First-principles data

[HSE06] rubidium(I) oxide in P21/c: computed band gap = 2.46 eV
[r²SCAN] V6IrSb in Pm-3: net magnetization = 0.00 μB per atom
[r²SCAN+U] BaFeO2 in I4/mmm: largest local moment = 3.92 μB, net magnetization = 0.00 T, energy of the lowest non-ferromagnetic order relative to the ferromagnetic state = -112 meV per magnetic atom
[r²SCAN] CaHfS2 in P63/mmc: ΔEf = -1.85 eV atom⁻¹
[r²SCAN+U] Bi2LaNiO9Re in P21: crystal density = 8.21 g/cm3, energy relative to the most stable decomposition products = 22 meV atom⁻¹
[r²SCAN] Na2O5WZn in P4/nmm: bulk elastic modulus = 79 GPa
[r²SCAN+U] manganese(II) metasilicate in R-3: net magnetization = 0.00 μB per atom
[r²SCAN] B2Ni3Y in P6/mmm: crystal density = 7.19 g/cm3, energy relative to the most stable decomposition products = 73 meV atom⁻¹, crystal binding energy relative to isolated atoms = 5.53 eV atom⁻¹, D(EF) = 0.62 per eV per atom
[r²SCAN+rVV10] CuO2Pb in P4/nmm: shear modulus = 45 GPa, Young's modulus (Y) = 109 GPa
[PBE] B3Li in P4/mbm: shear modulus = 84 GPa, Young's modulus (Y) = 201 GPa
[r²SCAN] CaZnF4 in P2/c: net magnetization = 0.00 μB per atom
[HSE06] MgO4Te in P21/c: computed lowest direct bandgap = 3.30 eV
[PBE] La3O12V4 in Pmmm, no spin: ΔEf = -2.84 eV atom⁻¹
[r²SCAN+U] potassium monoferrite in P3121: ΔEf = -1.76 eV atom⁻¹; vs experiment: KFeO2 (Pbca): formation enthalpy = -691 kJ/mol, or -1.79 eV/atom (298 K, thermochemical tables)
[r²SCANh] CuH6SrY in I4mm: atomic volume = 9.9 Å^3/atom
[r²SCAN+U] kotoite-type cobalt(II) orthoborate: atomic volume = 9.5 Å^3/atom; vs experiment: volume = 9.49 Å³/atom (diffraction)
[PBE] lanthanum orthotantalate in I41/a: ΔEf = -3.23 eV atom⁻¹
[r²SCAN] FeCo2Ir2 in R-3m: largest local moment = 2.99 μB, net magnetization = 0.16 T, absolute spin polarisation at the Fermi level = 20 %, energy of the lowest non-ferromagnetic order relative to the ferromagnetic state = -31.9 meV per magnetic atom
[r²SCAN] Ga2NiZr6 in P-62m: shear modulus = 54.1 GPa, Young's modulus (Y) = 140 GPa
[r²SCAN+U] Cl4MnSr in P2/c: computed lowest direct bandgap = 4.81 eV
[r²SCAN+U] KO6U2 in P212121: largest local moment = 0.89 μB, net magnetization = 0.00 T, energy of the lowest non-ferromagnetic order relative to the ferromagnetic state = -4 meV per magnetic atom
[r²SCAN+rVV10] Rb4BeP2 in C2/m: net magnetization = 0.00 μB per atom
[G₀W₀@r²SCAN] ordered KSn0.5Ge0.5F3 in Pm: computed minimum direct gap minus fundamental gap from G0W0, excluding exciton binding = 0.08 eV
[r²SCANh] BaO6Pb2Te in C2/m: computed band gap = 3.45 eV
[r²SCAN] LuAuP in P63/mmc: ΔEf = -0.96 eV atom⁻¹
[r²SCAN] AlLaPt in P21/c: crystal density = 8.92 g/cm3, crystal binding energy relative to isolated atoms = 5.44 eV atom⁻¹, D(EF) = 0.628 per eV per atom
[r²SCAN] LiCuBe in P4/nmm: shear modulus = 23 GPa, Young's modulus (Y) = 60 GPa
[DD-r²SCANH with spin-orbit coupling] TlTcO4 in I41/a: excess of the smallest direct bandgap over the fundamental bandgap at the DD-r2SCANH level = 0.08 eV
[HSE06] trirubidium heptaphosphide in P41: atomic volume = 32.1 Å^3/atom
[HSE06] GeO6Si2 in C2: computed band gap = 6.82 eV
[r²SCAN] ClCsI in I4/mmm: atomic volume = 46.2 Å^3/atom
[PBE] Ni9Al7 in Pm-3m, no spin: crystal density = 6.24 g/cm3, crystal binding energy relative to isolated atoms = 4.76 eV atom⁻¹, D(EF) = 0.56 per eV per atom